DFT results

GaIn3PSb2As [Pm] / r2SCAN+D3(BJ)-ATM / volume 29.0 Å³ per atom
B2S2Te [I41md], -3.6% uniaxial strain along [110] / GW (G0W0@PBE) / theoretical band gap 2.51 eV
Ag3Bi2SbSe6 [P-3m1] / PET-MAD-S 1.6 (machine-learned potential) / volume 24.6 Å³ per atom
Sr2HfMnO6 [I4/m] / LDA (remark: doubtful) / hole mass (harmonic mean over directions) 2.928 m_e
KLiTe [P4/nmm], +1.5% biaxial strain in the (001) plane / PBEsol / lattice constant a 4.849 Å / lattice constant c 7.550 Å / density 3.248 g/cm³ / mean distance to the nearest neighbour 3.062 Å / shortest distance from Li to its first shell of neighbours 2.848 Å / longest distance from Li to its first shell of neighbours 2.848 Å [lab value: unstrained KLiTe (P4/nmm): a = 4.839, c = 7.717 Å (diffraction)]
In2AlN3 [P-3m1], at 2 GPa / GW (G0W0@PBE) / theoretical band gap 1.67 eV
GeSiN2O [P21], (100) biaxial strain, ε = +1.5% / PBE / lattice constant a 5.380 Å / lattice constant b 5.101 Å / lattice constant c 5.508 Å / density 3.569 g/cm³ / mean distance to the nearest neighbour 1.712 Å / shortest distance from Ge to its first shell of neighbours 1.781 Å
Sc5Al2N7 [C2/m], (001) biaxial strain, ε = -0.5% / revPBE / theoretical band gap 0.40 eV